Relaxed structures from a DFT study of interstitial Mg in BeO (P63mc)

They can include metastable forms and reference structures, such as a clean host or a free molecule. Learned potentials proposed many of the starting structures, and made any amorphous part.

A periodic cell (Be52MgO52, charge +1, net moment 1 μB), relaxed in r2SCAN with forces of up to 0.32 eV/Å left:
105
Lattice="6.7271 6.991 0 -2.6908 9.3213 0 4.0363 2.3303 8.741" pbc="T T T"
Be 2.674 6.225 0.018
Be 5.276 6.296 0.029
Be 5.402 10.844 0.002
Be 2.675 10.861 0.006
Be 4.297 14.427 1.266
O 4.121 12.933 1.474
O 4.06 3.947 1.647
O -0.016 6.215 1.643
O 5.019 6.534 1.574
O -1.21 8.59 1.556
O 3.906 8.697 1.615
O 0.06 10.938 1.626
O 1.352 3.878 1.655
O 2.604 6.236 1.66
O 6.731 8.5 1.661
O 1.334 8.564 1.653
O 5.42 10.819 1.657
O 2.661 10.912 1.653
Be 5.155 7.995 2.096
Be -1.195 10.21 2.108
Be 2.728 3.163 2.181
Be 1.324 5.436 2.185
Be 3.985 5.503 2.184
Be 0.046 7.758 2.201
Be 2.644 7.788 2.181
Be 1.372 10.115 2.189
Be 6.753 10.091 2.195
Be 3.995 10.183 2.187
Be 5.426 12.358 2.185
Be 2.709 12.474 2.17
Mg 6.579 6.548 2.705
O 2.696 3.104 3.834
O 1.334 5.433 3.833
O 8.052 7.725 3.788
O 2.692 7.777 3.837
O 5.384 7.765 3.816
O 1.344 10.104 3.846
O 4.033 10.115 3.839
O 6.734 10.091 3.838
O 2.705 12.449 3.83
O 5.377 12.431 3.824
O 4.031 5.45 3.855
O 0.001 7.768 3.853
O 4.028 14.781 4.181
Be 1.349 3.889 4.37
Be 4.044 3.889 4.365
Be 2.673 6.213 4.363
Be 1.354 8.55 4.377
Be 4.024 8.562 4.369
Be 6.723 8.578 4.399
Be 0.015 10.88 4.374
Be 2.691 10.896 4.373
Be 5.383 10.885 4.371
Be 4.04 13.211 4.408
Be 6.721 13.193 4.369
Be 5.433 15.493 4.511
Be 5.298 6.162 4.56
O 4.043 3.89 6.015
O 2.686 6.204 6.005
O 1.358 8.546 6.042
O 4.049 8.548 5.999
O 6.735 8.54 6.017
O 9.43 8.541 6.033
O 2.681 10.87 6.045
O 5.391 10.871 6.01
O 8.075 10.876 6.013
O 6.722 13.202 6.009
O 5.337 6.232 6.121
O 4.045 13.176 6.07
O 5.424 15.559 6.091
Be 2.695 3.122 6.538
Be 2.724 7.747 6.517
Be 4.055 10.094 6.529
Be 6.732 10.101 6.549
Be 2.695 12.441 6.546
Be 8.067 12.435 6.539
Be 4.01 5.428 6.593
Be 5.382 7.784 6.586
Be 8.079 7.78 6.583
Be 1.349 10.089 6.556
Be 5.388 12.416 6.561
Be 6.729 14.738 6.557
Be 4.043 14.758 6.559
O 2.745 7.721 8.142
O 4.041 5.418 8.227
O 6.74 5.454 8.211
O 5.387 7.774 8.216
O 8.061 7.785 8.203
O 4.063 10.087 8.172
O 6.73 10.101 8.196
O 9.416 10.136 8.175
O 5.386 12.414 8.209
O 2.703 12.454 8.194
O 8.07 12.454 8.187
O 6.702 14.722 8.174
O 8.097 17.055 8.35
Be 2.811 10.944 8.647
Be 8.085 15.305 8.605
Be 4.036 3.881 8.718
Be 5.391 6.216 8.74
Be 4.052 8.533 8.727
Be 5.396 10.872 8.739
Be 8.04 10.917 8.701
Be 4.072 13.24 8.707
Be 5.387 15.561 8.737

A periodic cell (Be52MgO52, charge +2), relaxed in r2SCAN with forces of up to 0.32 eV/Å left:
105
Lattice="6.7271 6.991 0 -2.6908 9.3213 0 4.0363 2.3303 8.741" pbc="T T T"
Be 0.044 6.221 0.011
Be -1.329 8.548 0.004
Be 1.331 8.509 0.007
Be 2.573 10.787 0.105
Be 5.529 10.772 0.119
Be 4.041 13.329 0.099
O 1.354 3.865 1.635
O 4.053 3.866 1.616
O -0.008 6.201 1.649
O 2.69 6.201 1.627
O 5.372 6.206 1.624
O 4.035 8.542 1.623
O 6.726 8.531 1.628
O 0.006 10.865 1.625
O -1.343 8.532 1.658
O 1.331 8.521 1.662
O 2.682 10.85 1.665
O 5.394 10.857 1.666
O 4.039 13.204 1.657
Be 2.704 3.088 2.167
Be 1.356 5.413 2.16
Be 4.033 5.426 2.164
Be 2.695 7.749 2.161
Be -0.012 7.758 2.204
Be 5.388 7.755 2.166
Be -1.343 10.104 2.16
Be 1.323 10.079 2.195
Be 4.035 10.077 2.198
Be 6.75 10.069 2.195
Be 2.686 12.419 2.198
Be 5.38 12.418 2.198
Be 4.017 14.768 2.182
O 2.701 3.085 3.81
O 1.35 5.407 3.811
O 4.013 5.421 3.816
O 2.712 7.747 3.813
O 5.385 7.754 3.808
O 8.061 7.794 3.789
O 1.35 10.093 3.822
O 4.036 10.088 3.821
O 6.721 10.091 3.818
O 2.686 12.423 3.826
O 5.37 12.415 3.821
O 3.985 14.747 3.796
O -0.02 7.766 3.949
Be 1.355 3.828 4.32
Be 2.683 6.194 4.309
Be 4.071 8.546 4.323
Be 1.415 8.567 4.315
Be -0.001 10.859 4.345
Be 6.725 13.12 4.321
Be 5.241 15.605 4.293
Be 4.03 3.869 4.355
Be 5.34 6.205 4.35
Be 6.712 8.552 4.353
Be 2.698 10.879 4.359
Be 5.375 10.861 4.36
Be 4.025 13.203 4.351
O 5.062 15.703 5.901
O 4.028 3.87 6.012
O 2.632 6.217 6.041
O 5.281 6.212 6.009
O 1.532 8.597 5.984
O 4.101 8.562 5.982
O 6.691 8.59 6.007
O 8.095 10.776 5.982
O 2.712 10.9 6.01
O 5.364 10.861 6.011
O 6.758 13.006 5.989
O 4.052 13.222 6.006
O 6.738 17.812 6.007
Mg 6.582 14.835 6.196
Be 2.836 7.822 6.393
Be 8.076 12.247 6.387
Be 2.713 3.052 6.534
Be 5.396 7.765 6.533
Be 8.002 7.829 6.522
Be 1.399 10.128 6.544
Be 4.043 10.106 6.538
Be 6.697 10.088 6.538
Be 2.702 12.434 6.54
Be 5.357 12.371 6.548
Be 3.925 14.779 6.522
Be 4.016 5.407 6.552
Be 8.128 13.929 7.653
O 4.061 5.404 8.204
O 6.745 5.428 8.179
O 2.654 7.703 8.183
O 8.078 7.746 8.176
O 5.376 7.752 8.195
O 4.028 10.067 8.2
O 6.728 10.097 8.197
O 9.415 10.087 8.185
O 2.696 12.414 8.195
O 5.367 12.399 8.209
O 8.09 12.465 8.182
O 6.838 14.683 8.194
O 8.079 17.096 8.205
Be 4.049 3.844 8.734
Be 5.408 6.2 8.737
Be 6.727 8.531 8.729
Be 9.406 8.545 8.729
Be 8.075 10.812 8.74
Be 4.02 13.195 8.728
Be 5.347 15.547 8.737

A periodic cell (Be52MgO52, charge +1, net moment 1 μB), relaxed in r2SCAN with forces of up to 0.23 eV/Å left:
105
Lattice="6.7271 6.991 0 -2.6908 9.3213 0 4.0363 2.3303 8.741" pbc="T T T"
Be 0.038 1.556 0.019
Be 1.343 3.893 0.014
Be 0.006 6.228 0.004
Be 2.631 6.261 0.029
Be 4.07 8.546 0.022
Be 1.394 8.563 0.012
Be 0.022 10.874 0.002
Be 2.72 10.859 0.009
Be 5.405 10.875 0.016
Be 4.789 5.268 0.881
O 4.078 4.001 1.618
O -1.149 8.671 1.571
O 4.074 13.031 1.607
O 1.36 3.901 1.669
O -0.017 6.238 1.658
O 2.599 6.25 1.691
O 6.736 8.516 1.674
O 1.391 8.581 1.665
O 4.029 8.605 1.663
O 5.425 10.849 1.664
O 2.689 10.885 1.658
O 0.045 10.953 1.658
O 5.047 6.343 1.917
Mg 4.036 14.824 2.136
Be 2.695 3.148 2.196
Be 1.288 5.458 2.207
Be 0.06 7.803 2.178
Be 2.695 7.826 2.207
Be 1.365 10.125 2.192
Be 4.053 10.129 2.191
Be 6.747 10.087 2.199
Be -1.277 10.152 2.185
Be 2.736 12.399 2.193
Be 5.407 12.388 2.191
Be 5.326 7.858 2.257
Be 3.8 5.61 2.496
O 2.717 3.13 3.85
O 0.005 7.787 3.836
O 4.058 10.12 3.836
O 6.754 10.111 3.845
O 5.39 12.441 3.844
O 2.7 12.467 3.827
O 1.342 5.456 3.857
O 2.708 7.781 3.854
O 5.398 7.814 3.902
O 8.103 7.788 3.858
O 1.363 10.121 3.852
O 3.984 5.454 4
O 4.041 14.789 4.015
Be 2.732 10.906 4.349
Be 1.353 3.906 4.381
Be 4.055 3.889 4.419
Be 1.358 8.553 4.358
Be 4.047 8.576 4.402
Be 6.745 8.572 4.391
Be 0.026 10.893 4.37
Be 5.405 10.89 4.376
Be 4.056 13.219 4.412
Be 6.722 13.22 4.376
Be 5.403 15.554 4.416
Be 2.645 6.252 4.471
Be 5.384 6.256 4.458
O 4.069 3.894 6.042
O 1.376 8.535 5.992
O 4.052 8.564 6.04
O 6.752 8.559 6.045
O 2.761 10.905 5.973
O 5.427 10.887 6.023
O 8.098 10.892 6.027
O 4.063 13.203 6.044
O 6.742 13.213 6.021
O 2.688 6.228 6.077
O 5.383 6.243 6.083
O 9.456 8.553 6.103
O 5.411 15.556 6.061
Be 1.486 10.068 6.448
Be 2.717 3.184 6.531
Be 8.058 7.767 6.519
Be 4.034 14.756 6.534
Be 6.763 14.753 6.531
Be 4.049 5.454 6.591
Be 2.719 7.775 6.58
Be 5.388 7.79 6.584
Be 4.093 10.114 6.55
Be 6.756 10.116 6.567
Be 2.727 12.441 6.557
Be 5.407 12.435 6.564
Be 8.077 12.443 6.583
O 1.572 10.084 8.055
O 4.055 5.434 8.233
O 6.717 5.425 8.196
O 2.722 7.759 8.207
O 5.392 7.776 8.23
O 8.05 7.768 8.224
Be 9.642 8.551 8.162
O 4.127 10.105 8.191
O 6.77 10.105 8.222
O 9.468 10.107 8.183
O 5.408 12.436 8.216
O 8.093 12.424 8.224
O 2.729 12.453 8.193
O 6.742 14.735 8.171
Be 5.362 15.394 8.598
Be 2.832 10.918 8.694
Be 8.095 15.528 8.725

A periodic cell (Be112MgO112, charge +1, net moment 1 μB), relaxed in r2SCAN:
225
Lattice="-1.3454 11.6517 -4.3705 -9.4179 6.991 4.3705 9.4179 -2.3303 8.741" pbc="T T T"
O -1.318 8.34 -2.777
O 0.187 10.982 -2.818
O -4.082 13.26 -2.714
O -3.055 10.992 -2.465
Mg -1.361 10.147 -2.239
Be -2.777 12.512 -2.122
O -0.002 3.106 -0.529
O -1.346 5.436 -0.538
O -2.699 7.777 -0.539
O -0.004 7.769 -0.531
O 1.338 10.103 -0.539
O -5.388 12.432 -0.513
O -2.703 12.46 -0.475
O -6.716 14.758 -0.534
O -4.109 10.098 -0.37
O -1.362 10.108 -0.353
Be 0.018 1.556 0
Be -1.348 3.883 0.003
Be -2.686 6.211 0.003
Be -0.003 6.214 0.003
Be 1.337 8.55 -0.003
Be 2.687 10.874 -0.002
Be -6.736 13.215 0.011
Be -4.047 13.226 0.038
Be -8.059 15.535 -0.014
Be -4.042 8.525 0.053
Be -1.346 8.541 0.05
Be -5.446 10.904 0.103
Be -2.702 10.9 0.093
Be 0.004 10.88 0.052
O -4.043 3.904 1.649
O -5.358 6.229 1.632
O -2.682 6.217 1.65
O -6.708 8.555 1.644
O -8.069 15.541 1.643
O -0.023 1.523 1.656
O -1.347 3.885 1.654
O 1.337 3.88 1.658
O -0.002 6.213 1.653
O 2.679 6.218 1.652
O -4.029 8.538 1.681
O -1.348 8.531 1.686
O 1.338 8.549 1.653
O 4.03 8.543 1.653
O -8.073 10.865 1.659
O -5.404 10.893 1.709
O -2.704 10.889 1.712
O 0.015 10.884 1.686
O 2.693 10.872 1.652
O -9.397 13.162 1.65
O -6.731 13.209 1.661
O -4.044 13.216 1.681
O -1.34 13.209 1.67
O -5.376 15.537 1.66
Be 4.007 5.423 2.149
Be 1.391 0.814 2.174
Be -2.707 3.141 2.192
Be -0.008 3.103 2.191
Be 2.692 3.117 2.185
Be -4.024 5.449 2.184
Be -1.343 5.438 2.189
Be 1.331 5.434 2.185
Be -5.373 7.769 2.196
Be -2.686 7.76 2.213
Be -0.004 7.763 2.196
Be 2.669 7.769 2.18
Be -6.736 10.098 2.209
Be -4.044 10.1 2.218
Be -1.342 10.098 2.202
Be 1.349 10.099 2.198
Be 4.03 10.103 2.183
Be -8.066 12.413 2.193
Be -5.391 12.446 2.216
Be -2.694 12.439 2.208
Be 0.01 12.434 2.195
Be -9.388 14.702 2.181
Be -6.726 14.765 2.185
Be -4.035 14.767 2.196
Be -8.013 17.108 2.169
O 1.339 0.771 3.834
O 4.033 0.773 3.836
O -2.694 3.115 3.846
O -0.004 3.105 3.84
O 2.681 3.099 3.837
O 5.374 3.098 3.832
O -6.652 5.434 3.8
O -4.01 5.441 3.834
O -1.34 5.434 3.84
O 1.338 5.434 3.838
O 3.995 5.404 3.809
O -8.05 7.796 3.801
O -5.374 7.772 3.843
O -0.004 7.763 3.843
O 2.671 7.767 3.837
O 5.33 7.75 3.837
Be 6.93 8.544 3.784
O -6.73 10.107 3.847
O -1.341 10.096 3.848
O 1.351 10.095 3.846
O 4.035 10.096 3.843
O -8.076 12.426 3.843
O -2.693 12.434 3.85
O 0.013 12.43 3.834
O -6.731 14.763 3.838
O -2.689 7.764 3.855
O -4.041 10.097 3.855
O -5.387 12.439 3.857
O -4.03 14.766 3.861
Be 5.335 6.05 4.22
Be -7.942 6.253 4.305
Be -1.334 13.193 4.346
Be 2.686 1.545 4.366
Be 5.377 1.543 4.366
Be 0.001 1.561 4.39
Be 4.019 3.848 4.362
Be -4.031 3.892 4.376
Be -1.348 3.885 4.378
Be 1.337 3.88 4.369
Be -5.339 6.216 4.369
Be -2.677 6.212 4.38
Be -0.007 6.212 4.373
Be 2.661 6.214 4.366
Be -4.032 8.543 4.381
Be -1.348 8.542 4.377
Be 1.32 8.546 4.376
Be -6.71 8.562 4.37
Be 3.95 8.578 4.383
Be -8.076 10.876 4.379
Be -5.384 10.877 4.374
Be -2.689 10.867 4.367
Be 0.002 10.874 4.37
Be 2.681 10.89 4.375
Be 5.379 10.875 4.379
Be -6.74 13.211 4.372
Be -4.038 13.203 4.366
Be -5.393 15.542 4.363
Be 6.101 7.577 5.242
O 6.722 -0.777 6.015
O 5.376 1.548 6.017
O 2.697 1.557 6.014
O -1.341 3.882 6.034
O 1.347 3.885 6.021
O 4.045 3.904 6.008
O 6.708 3.854 6.012
O -5.329 6.219 6.02
O -2.673 6.211 6.032
O 0 6.212 6.025
O 2.687 6.223 6.016
O 5.408 6.297 5.971
O -4.031 8.544 6.027
O -1.353 8.543 6.025
O 1.309 8.546 6.025
O -6.704 8.581 6.02
O -5.381 10.878 6.021
O -2.69 10.866 6.012
O -0.002 10.87 6.018
O 2.668 10.895 6.025
O -4.043 13.203 6.026
O -1.33 13.182 5.982
O 1.351 13.213 6.006
O 3.918 8.572 6.052
O -2.672 15.525 6.094
Be -1.218 14.716 6.437
Be 2.696 3.107 6.543
Be 1.341 5.436 6.548
Be 4.011 5.444 6.548
Be -4.035 10.092 6.549
Be -2.676 12.407 6.507
Be 0.02 12.415 6.543
Be -4.075 14.742 6.489
Be 4.035 0.775 6.552
Be 6.721 0.781 6.555
Be 0.004 3.108 6.557
Be 5.376 3.093 6.553
Be 8.079 3.09 6.553
Be -4.014 5.439 6.559
Be -1.339 5.435 6.559
Be 6.762 5.37 6.561
Be -5.369 7.772 6.555
Be -2.69 7.766 6.558
Be -0.022 7.767 6.557
Be 2.612 7.773 6.575
Be -1.345 10.092 6.551
Be 1.331 10.101 6.561
Be 3.991 10.151 6.575
Be 2.689 12.446 6.556
Be 5.12 7.938 6.868
O -1.139 14.738 8.044
O 8.097 -1.548 8.165
O 4.043 0.778 8.202
O 6.728 0.77 8.203
O 0.006 3.114 8.217
O 2.709 3.111 8.183
O 5.388 3.108 8.198
O -4.035 5.437 8.212
O -1.341 5.431 8.223
O 1.356 5.447 8.19
O 4.047 5.448 8.187
O -2.693 7.764 8.209
O -0.007 7.767 8.206
O 2.673 7.773 8.225
O -1.342 10.089 8.206
O 1.349 10.092 8.209
O -2.701 12.392 8.152
O 0.02 12.41 8.184
Be 2.701 1.559 8.73
Be 5.384 1.557 8.74
Be -1.336 3.885 8.732
Be 1.376 3.897 8.703
Be 4.05 3.885 8.727
Be -2.696 6.217 8.733
Be 0.011 6.22 8.726
Be 2.694 6.221 8.742
Be -1.348 8.537 8.741
Be -2.685 10.837 8.729
Be 0.009 10.866 8.739
Be -1.336 13.18 8.707
Be 1.329 8.546 8.752
O 1.401 3.906 10.33
O 0.013 6.22 10.372
O -1.349 8.533 10.393
Be 2.735 3.112 10.899
Be -1.338 5.503 10.875
Be 1.369 5.454 10.899
Be 0.002 7.771 10.929

A periodic cell (Be52MgO52, charge +1, net moment 1 μB), relaxed in HSE06:
105
Lattice="6.7271 6.991 0 -2.6908 9.3213 0 4.0363 2.3303 8.741" pbc="T T T"
Be 0.038 1.557 0.018
Be 1.343 3.894 0.014
Be 0.006 6.227 0.004
Be 2.635 6.26 0.027
Be 4.068 8.548 0.02
Be 1.394 8.562 0.011
Be 0.023 10.873 0.002
Be 2.719 10.857 0.008
Be 5.404 10.876 0.015
Be 4.774 5.269 0.886
O 4.079 3.999 1.616
O -1.139 8.677 1.568
O 4.076 13.019 1.602
O 1.358 3.9 1.667
O -0.018 6.238 1.657
O 2.593 6.25 1.69
O 6.738 8.514 1.673
O 1.394 8.58 1.663
O 4.028 8.607 1.662
O 5.426 10.845 1.663
O 2.687 10.883 1.657
O 0.048 10.956 1.657
O 5.037 6.348 1.92
Mg 4.041 14.825 2.14
Be 2.693 3.152 2.196
Be 1.285 5.456 2.208
Be 0.064 7.804 2.178
Be 2.696 7.824 2.208
Be 1.363 10.124 2.193
Be 4.051 10.13 2.19
Be 6.748 10.084 2.199
Be -1.273 10.155 2.186
Be 2.735 12.398 2.191
Be 5.41 12.382 2.19
Be 5.323 7.862 2.259
Be 3.796 5.614 2.499
O 2.715 3.129 3.848
O 0.006 7.786 3.836
O 4.059 10.121 3.835
O 6.754 10.11 3.845
O 5.39 12.442 3.844
O 2.702 12.467 3.826
O 1.341 5.456 3.857
O 2.709 7.782 3.854
O 5.397 7.814 3.902
O 8.103 7.787 3.859
O 1.362 10.122 3.852
O 3.983 5.454 4.007
O 4.042 14.79 4.031
Be 2.73 10.905 4.348
Be 1.353 3.906 4.38
Be 4.054 3.886 4.418
Be 1.36 8.553 4.357
Be 4.047 8.577 4.402
Be 6.747 8.571 4.391
Be 0.026 10.893 4.37
Be 5.406 10.891 4.375
Be 4.056 13.218 4.417
Be 6.723 13.219 4.375
Be 5.406 15.555 4.422
Be 2.644 6.252 4.47
Be 5.384 6.258 4.464
O 4.07 3.894 6.042
O 1.375 8.535 5.991
O 4.053 8.564 6.039
O 6.753 8.56 6.045
O 2.762 10.906 5.972
O 5.426 10.887 6.021
O 8.096 10.892 6.026
O 4.064 13.203 6.048
O 6.742 13.212 6.021
O 2.688 6.229 6.078
O 5.382 6.244 6.087
O 9.457 8.553 6.1
O 5.413 15.556 6.065
Be 1.484 10.069 6.447
Be 2.717 3.18 6.529
Be 8.063 7.77 6.518
Be 4.093 10.114 6.548
Be 4.035 14.757 6.536
Be 6.764 14.752 6.531
Be 4.047 5.452 6.593
Be 2.718 7.777 6.577
Be 5.389 7.792 6.584
Be 6.756 10.116 6.566
Be 2.728 12.441 6.558
Be 5.409 12.433 6.566
Be 8.078 12.442 6.582
O 1.569 10.084 8.052
O 4.054 5.434 8.234
O 6.716 5.423 8.195
O 2.721 7.76 8.206
O 5.392 7.777 8.23
O 8.053 7.768 8.226
Be 9.642 8.554 8.161
O 4.127 10.105 8.189
O 6.77 10.105 8.222
O 9.468 10.113 8.179
O 5.408 12.435 8.217
O 8.093 12.424 8.223
O 2.729 12.453 8.194
O 6.743 14.732 8.169
Be 5.364 15.396 8.602
Be 2.832 10.917 8.691
Be 8.094 15.524 8.721

A periodic cell (Be52MgO52, charge +1, net moment 1 μB), relaxed in DD-RSH-CAM with forces of up to 0.13 eV/Å left:
105
Lattice="6.7271 6.991 0 -2.6908 9.3213 0 4.0363 2.3303 8.741" pbc="T T T"
Be 0.038 1.557 0.015
Be 1.344 3.894 0.014
Be 0.008 6.227 0.003
Be 2.633 6.262 0.028
Be 4.066 8.548 0.018
Be 1.392 8.562 0.009
Be 2.719 10.857 0.006
Be 5.405 10.875 0.014
Be 4.762 5.278 0.894
O 4.084 4.005 1.611
O -1.147 8.671 1.569
O 4.079 13.019 1.603
O 1.358 3.9 1.667
O -0.015 6.237 1.657
O 2.597 6.249 1.696
O 6.735 8.514 1.671
O 1.392 8.58 1.663
O 4.027 8.603 1.663
O 5.425 10.844 1.662
O 2.689 10.882 1.657
O 0.046 10.953 1.655
O 5.034 6.339 1.934
Mg 4.037 14.818 2.148
Be 2.691 3.148 2.194
Be 1.288 5.458 2.208
Be 0.062 7.807 2.176
Be 2.691 7.825 2.209
Be 1.365 10.124 2.191
Be 4.053 10.126 2.19
Be 6.746 10.085 2.198
Be -1.275 10.151 2.181
Be 2.741 12.395 2.188
Be 5.41 12.381 2.188
Be 5.318 7.855 2.26
Be 3.797 5.623 2.509
O 2.715 3.129 3.846
O 0.005 7.788 3.837
O 4.058 10.12 3.835
O 6.753 10.11 3.845
O 5.39 12.443 3.845
O 2.704 12.466 3.826
O 1.34 5.456 3.859
O 2.707 7.783 3.856
O 5.397 7.814 3.904
O 8.102 7.786 3.857
O 1.362 10.121 3.85
O 3.979 5.456 4.009
O 4.042 14.79 4.034
Be 2.731 10.905 4.348
Be 1.352 3.906 4.379
Be 4.053 3.887 4.416
Be 1.359 8.553 4.358
Be 4.048 8.576 4.403
Be 6.746 8.571 4.39
Be 0.025 10.892 4.362
Be 5.406 10.891 4.375
Be 4.056 13.219 4.42
Be 6.724 13.22 4.375
Be 5.405 15.555 4.424
Be 2.643 6.253 4.473
Be 5.385 6.257 4.469
O 4.069 3.894 6.039
O 1.377 8.537 5.99
O 4.055 8.564 6.04
O 6.754 8.558 6.045
O 2.761 10.904 5.97
O 5.425 10.887 6.022
O 8.097 10.892 6.025
O 4.064 13.203 6.049
O 6.742 13.213 6.022
O 2.688 6.23 6.078
O 5.383 6.243 6.088
O 9.455 8.553 6.1
O 5.412 15.558 6.066
Be 1.486 10.069 6.446
Be 2.718 3.18 6.525
Be 8.064 7.771 6.517
Be 4.093 10.114 6.548
Be 4.036 14.756 6.537
Be 6.764 14.753 6.531
Be 4.047 5.452 6.591
Be 2.719 7.777 6.577
Be 5.39 7.791 6.585
Be 6.756 10.115 6.565
Be 2.728 12.44 6.556
Be 5.409 12.434 6.566
Be 8.078 12.442 6.581
O 1.567 10.087 8.042
O 4.056 5.436 8.233
O 6.722 5.425 8.196
O 2.722 7.76 8.205
O 5.394 7.778 8.231
O 8.058 7.769 8.234
Be 9.648 8.557 8.158
O 4.124 10.107 8.19
O 6.767 10.105 8.223
O 9.471 10.112 8.172
O 5.409 12.435 8.218
O 8.094 12.425 8.222
O 2.732 12.454 8.193
O 6.742 14.733 8.168
Be 5.367 15.396 8.599
Be 2.829 10.917 8.689
Be 4.06 13.205 8.74
Be 8.097 15.522 8.72

A periodic cell (Be52MgO52, charge +1, atomic moments summing to 0.7 μB), relaxed in HSE06:
105
Lattice="6.7271 6.991 0 -2.6908 9.3213 0 4.0363 2.3303 8.741" pbc="T T T"
Be 0.038 1.556 0.019
Be 1.343 3.894 0.014
Be 0.006 6.228 0.004
Be 2.635 6.26 0.027
Be 4.068 8.547 0.021
Be 1.394 8.562 0.011
Be 0.023 10.873 0.003
Be 2.72 10.858 0.008
Be 5.404 10.876 0.015
Be 4.776 5.268 0.885
O 4.078 3.998 1.617
O -1.138 8.678 1.568
O 4.075 13.02 1.602
O 1.358 3.901 1.667
O -0.018 6.239 1.657
O 2.594 6.249 1.689
O 6.738 8.515 1.674
O 1.395 8.58 1.664
O 4.028 8.607 1.661
O 5.426 10.845 1.663
O 2.687 10.883 1.658
O 0.049 10.956 1.657
O 5.038 6.348 1.918
Mg 4.042 14.826 2.14
Be 2.694 3.152 2.196
Be 1.285 5.456 2.207
Be 0.064 7.804 2.178
Be 2.697 7.823 2.207
Be 1.363 10.123 2.193
Be 4.051 10.13 2.19
Be 6.748 10.085 2.199
Be -1.273 10.155 2.187
Be 2.734 12.398 2.191
Be 5.409 12.383 2.19
Be 5.324 7.862 2.258
Be 3.797 5.613 2.498
O 2.715 3.129 3.849
O 0.006 7.786 3.836
O 4.058 10.12 3.835
O 6.754 10.11 3.846
O 5.389 12.442 3.844
O 2.702 12.466 3.827
O 1.341 5.456 3.857
O 2.71 7.781 3.854
O 5.397 7.814 3.901
O 8.103 7.787 3.859
O 1.362 10.121 3.852
O 3.984 5.454 4.006
O 4.041 14.79 4.031
Be 2.73 10.905 4.348
Be 1.353 3.906 4.38
Be 4.054 3.886 4.418
Be 1.36 8.553 4.356
Be 4.047 8.576 4.401
Be 6.746 8.571 4.391
Be 0.026 10.893 4.37
Be 5.406 10.89 4.375
Be 4.055 13.218 4.417
Be 6.723 13.219 4.375
Be 5.406 15.555 4.421
Be 2.644 6.252 4.47
Be 5.383 6.257 4.463
O 4.07 3.894 6.042
O 1.375 8.535 5.99
O 4.053 8.564 6.039
O 6.753 8.56 6.045
O 2.762 10.906 5.972
O 5.426 10.887 6.022
O 8.096 10.892 6.026
O 4.064 13.203 6.048
O 6.742 13.212 6.021
O 2.688 6.229 6.077
O 5.381 6.244 6.087
O 9.457 8.553 6.1
O 5.413 15.556 6.065
Be 1.485 10.069 6.447
Be 2.717 3.18 6.529
Be 8.062 7.77 6.518
Be 4.093 10.114 6.548
Be 4.035 14.757 6.536
Be 6.764 14.752 6.531
Be 4.047 5.452 6.593
Be 2.718 7.777 6.578
Be 5.389 7.792 6.584
Be 6.756 10.116 6.566
Be 2.727 12.441 6.558
Be 5.409 12.433 6.567
Be 8.078 12.442 6.582
O 1.57 10.083 8.053
O 4.054 5.434 8.234
O 6.715 5.423 8.196
O 2.721 7.76 8.206
O 5.391 7.777 8.23
O 8.052 7.768 8.225
Be 9.641 8.553 8.161
O 4.128 10.104 8.189
O 6.77 10.105 8.221
O 9.468 10.113 8.181
O 5.408 12.435 8.217
O 8.093 12.424 8.223
O 2.728 12.453 8.194
O 6.742 14.733 8.169
Be 5.363 15.396 8.602
Be 2.832 10.917 8.691
Be 8.093 15.525 8.721
